DFT results

Task: estimate the r2SCAN result for Ga2In2B2AsSb5 (Pmm2) (at 1.5 GPa).
Answer: maximum first-shell Ga–neighbour separation r_max 2.613 angstrom and relative change in volume ΔV/V0 -2.461 %

Task: estimate the HSE06+D3 result for alpha-arsenic telluride ((100) plane strained biaxially by -2.4%).
Answer: maximum first-shell Te–neighbour separation r_max 3.236 angstrom and strain perpendicular to the (100) plane 1.705 %

Q: What does LDA give for KInP2S7 (No. 5) (at 0.5 GPa) (remark: doubtful)?
A: The orientationally averaged effective hole mass (harmonic average) is 1.067 m₀.

Task: estimate the PBEsol result for Ni3CuAl2 (P3m1) (+2.4% biaxial strain in the (11-20) plane).
Answer: volume per atom 12.1 A^3/atom

Task: estimate the PBEsol+DMFT result for Ba2NiZn3Si2 (No. 156).
Answer: largest screened d-shell local moment in the paramagnetic phase 0.055 μ_B, highest instantaneous on-site magnetic moment of the d electrons 0.906 μ_B and quasiparticle mass enhancement 1/Z 1.044

Task: estimate the r²SCAN+rVV10 result for LaSn (No. 221).
Answer: density of states within about 0.2 eV of the Fermi energy 1.305 states/eV per atom and ⟨vF⟩ 4.048 10⁵ m/s

Task: estimate the PET-MAD-S 1.6 (machine-learned potential) result for Pd5Cu4 (No. 139) ((100) plane strained biaxially by -2%).
Answer: volume per atom 13.3 A^3/atom

Task: estimate the rVV10 result for Pd2SeS3 (P21).
Answer: K0 46 GPa

Q: What does r2SCAN give for kyanite (Al2SiO5) (P-1)?
A: The electron effective mass m* is 0.42 m₀.

Task: estimate the PET-OMat-S (machine-learned potential) result for UPd2Al3 (No. 191) (remark: not the ground state).
Answer: elastic constant C44 67.39 GPa, VRH Poisson's ratio 0.277, longitudinal acoustic velocity (polycrystalline average) 4.905 km/s, transverse acoustic velocity vT in polycrystalline form 2.725 km/s and θD^el 346.8 K

Task: estimate the HSE06+D3 result for C10H10Cl2ZnN6O2 (No. 2).
Answer: volume per atom 10.3 A^3/atom

Q: What does r2SCAN give for B2 lanthanum bismuthide?
A: The formation energy is -1.01 eV/atom.
Experimentally, LaBi (NaCl type, Fm-3m) has a formation enthalpy of -53 kcal/mol.

Task: estimate the PBEsol result for HfSn2TiS8 (C2/m).
Answer: formation energy -0.88 eV/atom

Q: What does PET-MAD-S 1.6 (machine-learned potential) give for InAl4BP6 (No. 8)?
A: The formation energy is -0.47 eV/atom.

Task: estimate the PBEsol result for TaAgCu (P4/nmm).
Answer: density of states within about 0.2 eV of the Fermi energy 0.430 states/eV per atom

Q: What does r2SCAN give for tetragonal potassium manganese fluoride (No. 140) ([001] axis strained by +3%, remaining dimensions unchanged) (remark: not the ground state)?
A: The maximum site-projected spin moment is 4.260 μ_B.
Experiment gives unstrained KMnF3 (Pnma) an ordered moment of 4.8 μB (for Mn, 10 K, neutron powder diffraction).